First-principles data

compound, space group, system, method, remark, result, expt.
Hg6TeS3Se2, -, "atomically thin sheet, +0.8% in-plane biaxial strain", HSE06@PBE, -, calculated band gap 0.99 eV, -
Na2HgSnS2Te2, "Fmm2, No. 42", +1.5% [001] uniaxial strain, LDA, -, density of states within about 0.2 eV of the Fermi level 0.101 states/eV per atom, -
TaMoAuAl5, "Pmm2, No. 25", "biaxial ε∥ = +1%, (100) plane", AM05, -, volume 15.5 Å³/atom, -
Pd2Ge3, "P63/mmc, No. 194", -, HSE06, -, formation energy -0.33 eV/atom, -
Fe4Co5, "I4/mmm, No. 139", -, MACE-MPA-0 (machine-learned potential), -, elastic constant C44 132.5 GPa; Poisson's ratio (Hill average) 0.316; longitudinal speed of sound in a polycrystal 6.280 km/s; transverse speed of sound in a polycrystal 3.258 km/s; elastic Debye temperature 479.4 K, -
SiSe2, P-3m1, +0.75% biaxial strain in the (0001) plane, HSE06+D3, -, strain normal to the (0001) plane -0.305 %, -
VNi2Si, "P21/m, No. 11", -, SevenNet-l3i5 (machine-learned potential), -, volume 11.5 Å³/atom, -
Pd2GeSi, "P21, No. 4", with the lattice vectors of Ni2GeSi, r2SCAN, -, density of states within about 0.2 eV of the Fermi level 0.251 states/eV per atom, -
Pb2ZnWO6, "I4/m, No. 87", -, HSE06, -, calculated band gap 3.40 eV, -
Mg2SnSe4, "Fd-3m, No. 227", "biaxial ε∥ = +1.6%, (001) plane", LDA, -, "energy relative to the unstrained cell 2.167 meV/atom; mean in-plane stress, positive in tension 0.942 GPa", -
Ti2MoWAg6Al6, "Fmmm, No. 69", +2.4% [010] uniaxial strain, PET-OMAD-S (machine-learned potential), doubtful: it relaxed to a cell whose proportions differ from the given one's by over 8%, "energy relative to the unstrained cell 2.876 meV/atom; uniaxial stress, positive in tension 2.864 GPa", -
CuMoO4-III, -, -, PBEsol, not the ground state; doubtful, magnetic moment 0.15 μB/atom, -
Cu3AsSe4, "P-43m, No. 215", -, PET-OMat-S (machine-learned potential), -, bulk modulus 64 GPa, -
GaB4As3PSb, "P1, No. 1", 3 GPa, mTASK, -, hole mass (harmonic mean over directions) 0.198 m_e, -
CaAl2O4, "P21/m, No. 11", -, r2SCAN, -, volume 10.3 Å³/atom, CaAl2O4 (P21/c): volume 12.73 Å³/atom (diffraction)
CoGa2O6, Pnnm, on the lattice of IrGa2O6, HSE06, -, magnetic moment 0.33 μB/atom, -